With LDA (VWN), we obtain for CrTaTe4 in No. 187 (remark: doubtful: the cells may be in different spin or electronic states, so their differences needn't come from the stated change) a density of states within about 0.2 eV of the Fermi level of 0.865 states/eV per atom.

Calculations on FePO<sub>3</sub> in R3m (-1% biaxial strain in the (0001) plane) with PET-OMat-S (machine-learned potential) yield an energy relative to the unstrained cell of 1.910 meV/atom and a mean in-plane stress, positive in tension of -2.282 GPa.

Experimentally, unstrained HfSiO4 (I41/amd) has a volume of 10.73 Å³/atom (diffraction). Calculations on hafnium silicate in F-43m (+2% biaxial strain in the (001) plane) with DFT-PBE yield a volume of 23.5 Å³/atom.

Calculations on Ba<sub>3</sub>Nb<sub>2</sub>SnO<sub>9</sub> in Cmmm (on the lattice of Ba3Ti2SnO9) with DFT-PBE yield a density of states within about 0.4 eV of the Fermi level of 0.210 states/eV per atom.

With DFT-PBEsol, we obtain for KLiSe in P4/nmm (remark: without LO-TO splitting) a top optical phonon of 370 cm-1.

Calculations on a two-dimensional (2D) nanosheet of antimony selenide (-2% biaxial strain in its plane) with DFT-HSE06 yield a computed smallest direct gap of 1.379 eV.

With DFT-PBEsol, we obtain for Co<sub>2</sub>GeSi in P2<sub>1</sub> (+1.2% uniaxial strain along [001]) (remark: without LO-TO splitting) a top optical phonon of 418 cm-1.

With DFT (LDA), we obtain for ZnHgS<sub>2</sub> in P3m1 an energy of formation of -0.56 eV/atom.

Calculations on BaCa<sub>2</sub>Bi<sub>2</sub> in Cmc2<sub>1</sub> with MACE-MPA-0 (machine-learned potential) yield a lowest optical phonon at the zone centre (negative if imaginary) of 42.71 cm⁻¹.

With DFT-PBE, we obtain for Cd<sub>2</sub>HfGeO<sub>6</sub> in R3 a hole mass (harmonic mean over directions) of 1.275 m_e.

With PET-OMat-S (machine-learned potential), we obtain for TaTi<sub>3</sub>Si<sub>4</sub> in Pmmm (+3% uniaxial strain along [100]) a volume of 15.1 Å³/atom.

With DFT (LDA), we obtain for rutile-type nickel fluoride (remark: without LO-TO splitting) a top optical phonon of 515 cm-1.

Calculations on Cu4InGa3O8 in C2/m (+1.6% biaxial strain in the (001) plane) with DFT (LDA) yield an energy relative to the unstrained cell of 4.806 meV/atom and a mean in-plane stress, positive in tension of 4.276 GPa.

With DFT-PBE, we obtain for Pt<sub>2</sub>BeSi in Fm-3m a volume of 13.1 Å³/atom.

With PBE+D3, we obtain for Mg<sub>3</sub>Zn<sub>5</sub>S<sub>4</sub>Se<sub>4</sub> in Pm (+1.5% uniaxial strain along [010], other dimensions held) a mean electron mass of 0.16 m_e.

With PBE0, we obtain for CdZn<sub>2</sub>S<sub>3</sub> in P3m1 (+1.2% biaxial strain in the (0001) plane) a computed band gap of 3.11 eV.